Computed values

Formula; Symmetry; Case; expt.; Functional; Remark; Result
Zr₅Ru₃; P4/mmm; on the lattice of Ti5Ru3; -; r²SCAN; -; lowest zone-center optical phonon frequency (negative if imaginary) 87.17 1/cm
FeAsS; P21/c; -; -; r²SCAN; -; "Hill-averaged shear modulus GH 129.9 GPa; Hill Young's modulus EH 304.0 GPa; νH 0.170; longitudinal sound velocity vl (polycrystalline) 7.181 km s⁻¹; vt (polycrystal) 4.527 km s⁻¹"
SrPdCu₄; P-6m2; -; -; HSE; -; volume 17 Å³/atom
Fe₆PbSi; P4/mmm; -; -; SOGGA11; -; net magnetization 1.5 Bohr magnetons per atom
Rb₂AsF₅; I4mm; -; -; r²SCAN; -; volume 19 Å³/atom
lead monotelluride (PbTe); P6₃/mmc; +2.4% biaxial strain in the (11-20) plane; unstrained PbTe (Fm-3m): volume = 29.18 Å³/atom (diffraction); r²SCAN; -; volume 36 Å³/atom
SrPbC₄N₄S₄; C2; -; -; r2SCAN+SOC; -; calculated minimum direct band gap 2.801 eV
LaPdAl; P-6m2; -; -; HSE; -; calculated electronic band gap 0.0 eV
BaNiCu; P-6m2; on the lattice of BaNiZn; -; GGA-PBEsol; -; "direction-averaged ρλ 17.48 10⁻¹⁶ Ω m²; ρλ figure of merit for basal-plane transport 13.64 10⁻¹⁶ Ω m²; c-axis resistivity scaling figure of merit (ρ0λ) 40.00 10⁻¹⁶ Ω m²"
Li2TiTeO6; Fm-3m; -; Li2TiTeO6 (Pnn2): band gap = 3.67 eV; DD-r2SCANH; -; calculated electronic band gap 4.3 eV
AgPS; Pnma; +1.2% biaxial strain in the (001) plane; -; PBEsol+D3(BJ); doubtful: the gap is so narrow that the bands may be crossed or inverted; calculated electronic band gap 0.0 eV
LiLaPtSn; F-43m; -; -; PET-OMAD-S (machine-learned potential); -; bulk modulus B 86 GPa
MoIr₅; Cmmm; -; -; r²SCAN; -; "a 3.859 Å; b-axis lattice constant 11.54 Å; c 3.874 Å; density 20.36 g/cm^3; average distance from each atom to its closest neighbor 2.690 Å; smallest first-neighbour distance of iridium 2.674 Å"
ordered InP₀.₄As₀.₆; Imm2; -; -; GGA-PBEsol; -; volume 27 Å³/atom
AgZnAlSe₃; Cm; -; -; HSE; -; calculated minimum direct band gap 1.694 eV
lead diselenide (PbSe₂); Pa-3; -1.2% biaxial strain in the (111) plane; -; SevenNet-0 (machine-learned potential); -; lowest zone-center optical phonon frequency (negative if imaginary) 11.08 1/cm
ordered HgSe₀.₅Te₀.₅; Pmm2; -; -; r²SCAN; -; lowest zone-center optical phonon frequency (negative if imaginary) 10.34 1/cm
GePb₂Si₂C₄Sn; P1; -; -; GGA-PBEsol; doubtful; "average high-frequency dielectric constant 15.74; n∞ (orientational average) 3.967"
Mo₂Ru₃Al; P4/mmm; -; -; MS2; -; N(E) within ~0.2 eV of EF 0.868 states/eV per atom
BeCd₃S₂Se₂; R3m; -; -; r²SCAN; -; lowest zone-center optical phonon frequency (negative if imaginary) 28.48 1/cm
MgZrCuAg; F-43m; -; -; r²SCAN; -; "density 6.790 g/cm^3; average distance from each atom to its closest neighbor 2.835 Å; a 6.548 Å; average Cu-site bond length (8 nearest neighbors) 2.835 Å"
ScSnIO₆; P312; -; -; r²SCAN; without LO-TO splitting; highest optical phonon frequency at Γ 649 1/cm
Ga3In2S2; R-3m; -; -; PET-OMAD-S (machine-learned potential); -; ΔEf -0.1 eV atom⁻¹
CdZrZn₂; P4/mmm; -; -; PET-MAD-S 1.6 (machine-learned potential); doubtful: it relaxed to a cell whose proportions differ from the given one's by over 8%; bulk modulus B 86 GPa
MnFeCoSn; Pmmm; -; -; HSE; doubtful: it relaxed to a cell whose proportions differ from the given one's by over 8%; lowest zone-center optical phonon frequency (negative if imaginary) 127.1 1/cm
PbCd₃Se₃Te; Pmm2; +1.5% biaxial strain in the (010) plane; -; MACE-MPA-0+D3(BJ) (machine-learned potential); -; volume 33 Å³/atom
ScTl₂InCl₆; R3; -; -; AM05; -; calculated electronic band gap 2.8 eV
tetrataenite (NiFe); -; +2.4% shear strain between [001] and [100]; unstrained Fe0.5Ni0.5 (alloy, Fm-3m): ordered moment = 2.6 μB (for Fe, neutron diffraction and magnetometry); GGA-PBEsol; -; "N(E) within ~0.2 eV of EF 0.634 states/eV per atom; mean Fermi speed 4.493 10⁵ m/s; spin polarisation near the Fermi level -33.37 %; largest local spin magnetic moment μ_spin 2.609 μB; energy relative to the unstrained structure 2.891 meV atom⁻¹; τ 3.445 GPa"
SrPbHf₂O₆; Imm2; on the lattice of BaPbHf2O6; -; GGA-PBEsol; -; calculated minimum direct band gap 3.653 eV
AgAcPb₂Se₄; I4/mmm; -; -; WC; -; calculated electronic band gap 0.5 eV
Co₄NiPtGa₆; I4/mmm; -; -; AM05; -; N(E) within ~0.4 eV of EF 0.444 states/eV per atom
La₂Au₃Ga; Pmm2; -; -; OFR2; -; N(E) within ~0.2 eV of EF 0.625 states/eV per atom